DFT results

- NbPtSi (Pnma), Pt-site Co (CoPt), dopant: Co, 25%: HSE density of states within about 0.4 eV of the Fermi level 0.371 states/eV per atom
- Hf2AsP (R3m): optB86b-vdW density of states within about 0.4 eV of the Fermi level 0.201 states/eV per atom
- La2CuZnSi2 (P-6m2): HSE density of states within about 0.4 eV of the Fermi level 0.534 states/eV per atom
- Fe5Si3 (P63/mcm), Fe-site Li (LiFe) (8-fold site), dopant: Li, 5%: BEEF-vdW density of states within about 0.4 eV of the Fermi level 0.854 states/eV per atom, spin polarisation near the Fermi level -31.57 %, net spin moment of the cell 26.08 μB, largest spin moment on one atom 1.725 μB
- Zr3PdCu2Al3 (P31m): HSE density of states within about 0.4 eV of the Fermi level 0.411 states/eV per atom
- Sr2MgZn (P4/mmm): MN15-L density of states within about 0.4 eV of the Fermi level 0.877 states/eV per atom
- Cr4InGeC2 (P-6m2): HSE density of states within about 0.4 eV of the Fermi level 0.484 states/eV per atom
- Sc2AuAg3 (P4mm), Sc-site Mg (MgSc) (next to 9 Ag and 1 Au), site fraction 1/8: TASK density of states within about 0.4 eV of the Fermi level 0.371 states/eV per atom
- Ta2Nb4As3P3 (Cm), Nb-site vanadium (site 1 of 4), site fraction 1/12: r²SCAN+SOC density of states within about 0.4 eV of the Fermi level 0.240 states/eV per atom
- MnFe5Pd2 (Cmmm), Co substituting for Pd, 1 in 8: r²SCAN density of states within about 0.4 eV of the Fermi level 0.634 states/eV per atom, spin polarisation near the Fermi level -57.53 %, net spin moment of the cell 77.53 μB, largest spin moment on one atom 3.833 μB
- CuAu-type NiPt: HISS density of states within about 0.4 eV of the Fermi level 0.295 states/eV per atom, spin polarisation near the Fermi level -35.55 %, largest spin moment on one atom 1.348 μB; vs measured: Ni0.5Pt0.5 (alloy, Fm-3m): ordered moment = 0.28 μB (for Ni, magnetic diffuse neutron scattering)
- Mg2Al3B10 (P6/mmm): HSE density of states within about 0.4 eV of the Fermi level 0.077 states/eV per atom
- La3HfBi5 (P63/mcm), Hf-site Ta (TaHf), site fraction 1/4: OFR2 density of states within about 0.4 eV of the Fermi level 0.322 states/eV per atom
- SnHfNb2S8 (P2/m), neutral Nb vacancy defect (VNb) (site 1 of 2), supercell of 24 atoms: rev-vdW-DF2 (remark: doubtful: the cell, or its vacuum, may be too small for this result) density of states within about 0.4 eV of the Fermi level 0.453 states/eV per atom
- Mg2LaPd (Cmcm), Mg-site Cd (CdMg), site fraction 1/12: r²SCAN density of states within about 0.4 eV of the Fermi level 0.534 states/eV per atom
- LiScZrCoCu2Al3 (Pm): r²SCAN+rVV10 density of states within about 0.4 eV of the Fermi level 0.657 states/eV per atom